DFT results

hexagonal Li25CaBi9 (P63/mcm, hexagonal)
functional: HSE06 hybrid DFT
calculated band gap E_g: 0.7 eV

hexagonal Zr3N (P6322, hexagonal)
functional: r2SCAN meta-GGA
calculated band gap E_g: 0.0 eV

tetragonal AgGaO2 (I-42d, tetragonal)
functional: HSE06 hybrid DFT
calculated band gap E_g: 1.6 eV
experiment: AgGaO2 (β, cristobalite type): band gap = 2.18 eV

triclinic Rb4KBaMg8Ga8(NO)F48·2H2O (P1, triclinic)
functional: HSE06 hybrid DFT
calculated band gap E_g: 2.7 eV

trigonal MnAs2O6 (P-31m, trigonal)
functional: r2SCAN meta-GGA
calculated band gap E_g: 2.0 eV

cubic InWO3 (Pn-3, cubic)
functional: r2SCAN meta-GGA
calculated band gap E_g: 0.2 eV

tetragonal LiCl (P42/mnm, tetragonal)
functional: PBE0
calculated band gap E_g: 8.0 eV
experiment: LiCl (Fm-3m): band gap = 9.5 eV (approximate, exciton absorption not clearly separated, optical absorption)

BiOF (R3)
functional: DD-RSH-CAM with spin-orbit coupling
calculated band gap E_g: 4.6 eV
experiment: BiOF (P4/nmm): optical gap = 3.67 eV (from a Tauc plot for an indirect gap, at an unstated temperature, by diffuse reflectance, on a powder)

monoclinic Er2LuC2 (C2/m, monoclinic)
functional: r2SCAN meta-GGA
remark: 4f levels left out
calculated band gap E_g: 0.0 eV

tetragonal YZnGaO4 (P4122, tetragonal)
functional: r2SCAN meta-GGA
calculated band gap E_g: 3.4 eV

tetragonal BF3 (P41212, tetragonal)
functional: r2SCAN+rVV10
calculated band gap E_g: 9.4 eV

orthorhombic K5HfO3N (Pbca, orthorhombic)
functional: r2SCAN+rVV10
calculated band gap E_g: 1.7 eV